## TaInMg2O6 (R3)
DFT-r2SCAN results
shear modulus: 86 GPa
Young's modulus: 222 GPa

## CaBiO4CF (Pcca)
a hybrid's calculation of manganese's light (HSE06 ΔSCF on r2SCAN+U's structure, scaled to measurement) results
energy of Mn²⁺'s emission: 2.31 eV

## AlNb3Hf2Si2As (Pnma)
a learned potential, on a structure that the potential relaxed and DFT didn't results
volume by a learned potential, on a structure that it relaxed and DFT didn't: 16.76 Å³ per atom
formation energy by a learned potential, on a structure that it relaxed and DFT didn't: -0.751 eV per atom
energy above rivals by a learned potential, on a structure that it relaxed and DFT didn't: 56 meV per atom

## tantalum(V) oxide (Pmmn)
DFT-r2SCAN results
magnetic moment: 0.0 μB per atom

## SnRhF7 (Imma)
DFT-r2SCAN results
calculated band gap: 1.6 eV

## BiSnMn3 (Pnma)
r2SCAN+rVV10 results
density: 8.33 g/cm³
energy above competing phases: 67 meV/atom
cohesive energy: 3.28 eV/atom
states at Fermi level: 0.78 per eV per atom

## ReTaC (P4/nmm), (110)-oriented surface
DFT-r2SCAN results
work function: 4.3 eV

## PbCaS2 (R-3m)
r2SCAN+rVV10 results
magnetic moment: 0.0 μB per atom

## MnP-type rhodium monoarsenide, H interstitial
DFT-r2SCAN results
binding energy of one added H atom: -1.27 eV
volume that one added H atom takes up: 5.4 Å³
change of the cell's net moment with one H atom added: 0.00 μB

## AuCu5Pt14Na9Rb (C2/m)
DFT-r2SCAN results
density: 11.28 g/cm³
energy above competing phases: 35 meV/atom
cohesive energy: 4.08 eV/atom
states at Fermi level: 0.38 per eV per atom

## CdSb2O4 (P42/mbc)
DFT-r2SCAN results
density: 5.58 g/cm³
energy above competing phases: 5 meV/atom
cohesive energy: 3.85 eV/atom

## Pd4Zr3P3 (Pnma), (201)-oriented surface
DFT-r2SCAN results
work function: 3.8 eV